Computed values

MACE-MPA-0 (machine-learned potential) gives S replacing N (next to 4 Sc and 1 Y) in YSc$_{2}$N$_{3}$ (space group Cmcm) (1 of 18 replaced) a substitutional energy of 0.34 eV. DFT-PBEsol gives Ge replacing Al (site 2 of 5) in CoAl$_{7}$ (space group P2/m) (doped with 14.3% germanium) a density of states within about 0.4 eV of the Fermi energy of 0.438 states/eV per atom. DFT-r2SCAN predicts that the (100) surface of Si3C2Ge (space group Pmn21) (7.8 Å film) has an ionization potential of 5.09 eV. DFT-r2SCAN predicts that a neutral Si vacancy defect in Ca$_{2}$Pd$_{2}$Si (space group Fdd2) (30-atom host supercell) has an average nearest-neighbor outward relaxation at the defect site of 0.006 Å and a largest atomic shift in the host crystal of 0.080 Å. DFT-HSE06 predicts that In$_{4}$AlP$_{4}$Sb (space group Imm2) has an E$_{form}$ of -0.34 eV per atom. rev-vdW-DF2 predicts that a neutral La interstitial in LaTa6Sn6 (space group P6/mmm) (26-atom cell, from the pure elements) (remark: doubtful: it includes the strain energy of another functional's geometry) has a ΔE$_{f}$ of 3.53 eV. PET-OMat-S (machine-learned potential) predicts that Ti replacing Y (site 2 of 2) in Gd$_{3}$YO$_{6}$ (space group R$\bar{3}$) (1 of 4 replaced) has a substitutional energy of 1.71 eV. DFT-PBEsol gives In3Al2P5 (space group C2) a calculated largest gap near E$_{F}$ of 1.508 eV and a calculated E$_{gap}$ (HOMO-LUMO) of 1.508 eV. Experiment gives In3Al2P5 (alloy, P63mc) a band gap of 2.23 eV (nanostructure, 300 K, photoluminescence). DFT-HSE06 gives P replacing N in Ge$_{2}$N$_{2}$O (space group Cmc2$_{1}$) (doped with 12.5% phosphorus) a unit cell dimension a of 9.408 Å, a cell length b of 5.846 Å, a cell parameter along the c axis of 5.236 Å, an average bond length at the dopant site (3 nearest neighbors) of 2.242 Å and a lattice volume change on a per-atom basis of 3.510 %. DFT-PBEsol predicts that Ba2LaRhO6 (space group Fm-3m) has a volume of 15.3 Å3/atom. HISS predicts that In replacing Si in Hf$_{5}$Si$_{3}$ (space group P6$_{3}$/mcm) (1 of 12 replaced) has a density of states within about 0.4 eV of the Fermi energy of 0.345 states/eV per atom. DFT-PBEsol predicts that CaCuSn (space group P$\bar{6}$2m) has an E$_{form}$ of -0.42 eV per atom. DFT-HSE06 predicts that vanadium replacing Fe in cubic perovskite strontium ferrate(IV) (1 of 7 replaced) has a density of states within about 0.4 eV of the Fermi energy of 0.069 states/eV per atom, a spin polarisation of the electronic states near the Fermi level of 99.56 %, a net spin magnetic moment per cell of 25 μ_B and a largest atomic spin magnetic moment of 3.701 μ_B. rSCAN predicts that InGaAs$_{2}$ (space group P4/mmm) has a density of states within about 0.4 eV of the Fermi energy of 0.479 states/eV per atom. PET-OMat-S (machine-learned potential) predicts that Y$_{4}$PdZn$_{2}$Al (space group R$\bar{3}$m) has a lowest zone-centre optic mode frequency (negative when imaginary) of 58.89 cm⁻¹. r²SCAN+D3(BJ) gives W replacing Nb in 2H-niobium disulfide (1 of 8 replaced) a substitutional energy of 0.91 eV. r²SCAN+D3(BJ) gives Ir$_{2}$AuZn$_{3}$ (space group P2/m) a volume of 13.9 Å3/atom. optB88-vdW gives RbLiBr$_{2}$ (100) (space group Immm) (slab thickness = 10.7 Å) a CBM depth below vacuum of 2.34 eV. DFT-HSE06 predicts that FeGe$_{5}$N$_{6}$O$_{3}$ (space group P1) (near configuration) has a unit cell dimension a of 7.525 Å, a cell length b of 7.587 Å, a cell parameter along the c axis of 7.805 Å and a shortest Fe–Fe distance of 3.140 Å. rMS-RPBEl predicts that a neutral S vacancy defect (site 1 of 2) in NbMo$_{3}$S$_{2}$Se$_{6}$ (space group P3m1) (36-atom host supercell) has a density of states within about 0.4 eV of the Fermi energy of 0.294 states/eV per atom. DFT-r2SCAN predicts that the (101) surface of Hf4NiSn (space group P4/mcc) (4.2 Å film) has a surface energy of 1.70 J m⁻². DFT-HSE06 predicts that the (110) surface of Pd2Au3CuSn6 (space group C2/m) (8.2 Å film) has a vacuum work function of 4.46 eV. HSE06+D3 predicts that a 2D sheet of Li$_{2}$H$_{6}$PtO$_{6}$ (space group P$\bar{3}$) (thickness of 2 layers) has an ionization potential of 5.62 eV. r²SCAN0 predicts that Ag replacing Cu in cubic copper nitride (1 of 24 replaced) has a calculated largest gap near E$_{F}$ of 1.741 eV and a calculated E$_{gap}$ (HOMO-LUMO) of 1.741 eV. In the lab, undoped Cu3N (anti-ReO3, Pm-3m) shows an optical gap of 1.92 eV (UV-vis absorption).